DFT results

cubic ReNiSn (P-43m, No. 215) by DFT-LDA → D(E) averaged from about 0.4 eV below to about 0.4 eV above EF 1.084 states/eV per atom, largest local magnetic moment (spin contribution) 0.000 μB
BaSr2CaS4 (Cmmm), -1% biaxial strain in the (001) plane by HSE06 hybrid DFT → theoretical energy gap 3.19 eV
tetragonal InScB2N4 (I-42m, No. 121) by DFT-LDA → cell volume per atom 9.3 Å³ per atom
orthorhombic CuAgGa4As2Te4 (C222, No. 21), pressure: 2 GPa by DFT (PBEsol) → cell volume per atom 25.6 Å³ per atom
monoclinic IrPd2NiSi4 (Pm, No. 6) by MACE-MPA-0 (machine-learned potential) → formation energy per atom -0.56 eV per atom
cubic Rb2HgF6 (Fm-3m, No. 225), -0.8% uniaxial strain parallel to [001] by PET-OMat-S (machine-learned potential) → strain energy per atom 0.055 meV/atom, uniaxial stress σ (positive in tension) -0.111 GPa
tetragonal CsMnSb (P4/nmm, No. 129) by r2SCAN+rVV10 (remark: doubtful: it includes the strain energy of another functional's geometry) → formation energy per atom -0.51 eV per atom
Fe2Si (P-3m1), no spin by r2SCAN meta-GGA → D(E) averaged from about 0.4 eV below to about 0.4 eV above EF 1.099 states/eV per atom
orthorhombic PbNb6S16 (Amm2, No. 38), pressure: 2 GPa by r2SCAN+SOC → theoretical energy gap 0.00 eV
orthorhombic BaCoO2 (Cmme, No. 67), biaxial ε∥ = -1.5%, (010) plane by SevenNet-0 (machine-learned potential) → strain energy per atom 4.017 meV/atom, ⟨σ∥⟩ (tension positive) -2.791 GPa
cubic ZnCuAl4O8 (F-43m, No. 216), pressure: 8 GPa by r2SCAN meta-GGA → unit-cell parameter a 7.984 Å, ρ_calc 4.762 g/cm³, nearest-neighbor distance averaged over all atoms 1.894 Å, smallest first-neighbour distance of copper 1.924 Å, maximum distance from Cu to its first-shell neighbors 1.924 Å, ΔV/V0 -3.452 %
Ga6AlN2As5 (Cm) by PET-OMat-S (machine-learned potential) → cell volume per atom 19.6 Å³ per atom
monoclinic P2WO6 (C2/m, No. 12) by r2SCAN meta-GGA → cell volume per atom 14.6 Å³ per atom
rhombohedral VB3 (R-3m, No. 166) by DFT (PBEsol) → D(E) averaged from about 0.2 eV below to about 0.2 eV above EF 0.164 states/eV per atom
tetragonal Ru2PtNiAl4 (P4mm, No. 99), at the lattice parameters of Ru2CoNiAl4 by DFT (PBEsol) → incompressibility 255 GPa
orthorhombic Mg2AgBr5 (Cmcm, No. 63) by r2SCAN+D3(BJ) → formation energy per atom -1.46 eV per atom
rhombohedral HgPb2Sn2Te5 (R3m, No. 160) by r2SCAN meta-GGA → cell volume per atom 32.6 Å³ per atom
Cs2BaPb2Te4 (C2/m), +1.2% shear strain between [001] and [010] by r2SCAN meta-GGA → hole conductivity effective mass (directional harmonic mean) 1.141 m0, strain energy per atom 0.137 meV/atom, shear stress τ 0.079 GPa
trigonal Zr2Au4Cd3 (P-3m1, No. 164) by DFT (PBEsol) → D(E) averaged from about 0.2 eV below to about 0.2 eV above EF 0.432 states/eV per atom, G_Hill 32.69 GPa, VRH Young's modulus 90.42 GPa, elastic stiffness c11 208.3 GPa, elastic stiffness c12 108.3 GPa, elastic stiffness c13 83.56 GPa
hexagonal TaZrSe2 (P6_3/mmc, No. 194) by rev-vdW-DF2 → theoretical energy gap 0.00 eV
rhombohedral SrAl2TiO6 (R32, No. 155), at the lattice parameters of SrAl2ZrO6 by r2SCAN meta-GGA → nearest-neighbor distance averaged over all atoms 1.921 Å, mean Ti-site bond distance (CN = 3) 1.925 Å
Na3Ba3Sb2Bi (P-62m), +2.4% shear strain between [11-20] and [0001] by DD-r2SCANH → theoretical min. direct gap 1.495 eV
tetragonal NbZn2Sn (P4/mmm, No. 123) by WC → D(E) averaged from about 0.2 eV below to about 0.2 eV above EF 0.619 states/eV per atom, average electron speed at the Fermi level 4.779 10⁵ m/s
trigonal MgCd3SeTe3 (P3m1, No. 156), under biaxial strain of -3.6% in the (0001) plane, other dimensions fixed by HSE06 hybrid DFT → absorption edge at α = 10 μm⁻¹ 3.428 eV, spectral reflectance at 589 nm 19.80 %, n at 589 nm 2.601, imaginary part of the refractive index at 589 nm 0.075, n at 193 nm 2.243, imaginary part of the refractive index at 193 nm 2.202
tetragonal Ag8In (I4/mmm, No. 139) by PET-MAD-S 1.6 (machine-learned potential) → elastic stiffness c44 39.90 GPa, polycrystalline Poisson's ratio ν (Hill average) 0.354, polycrystalline longitudinal elastic wave velocity vl 3.429 km/s, polycrystalline transverse sound velocity 1.629 km/s, θD from elastic constants 208.8 K
TiPtAu7 (Imm2) by DFT (PBEsol) (remark: doubtful: it relaxed to a cell whose proportions differ from the given one's by over 8%) → θD from elastic constants 135.8 K
trigonal Ir2CoPdSi2 (P3m1, No. 156), biaxial ε∥ = -3%, (0001) plane by r2SCAN meta-GGA → cell volume per atom 13.0 Å³ per atom
rhombohedral BeCd6S7 (R3, No. 146) by HSE06 hybrid DFT → theoretical min. direct gap 2.453 eV, hole conductivity effective mass (directional harmonic mean) 0.413 m0
tetragonal MnRh2Al4 (P4/mmm, No. 123) by r2SCAN meta-GGA → cell volume per atom 14.8 Å³ per atom
cubic uranic oxide (UO3) (Pm-3m, No. 221) by HSE06 hybrid DFT → cell volume per atom 17.3 Å³ per atom; vs measured: volume 17.82 Å³/atom (diffraction)
monoclinic Pb2Sn2HgS5 (Cm, No. 8), biaxial ε∥ = +1%, (001) plane by r2SCAN meta-GGA → hole conductivity effective mass (directional harmonic mean) 0.352 m0, strain energy per atom 0.808 meV/atom, ⟨σ∥⟩ (tension positive) 0.542 GPa
orthorhombic silver aluminium diselenide (AgAlSe2) (Ibam, No. 72) by HSE06 hybrid DFT (remark: doubtful: it relaxed to a cell whose proportions differ from the given one's by over 8%) → theoretical min. direct gap 2.952 eV, hole conductivity effective mass (directional harmonic mean) 1.523 m0; vs measured: AgAlSe2 (I-42d): band gap 2.5 eV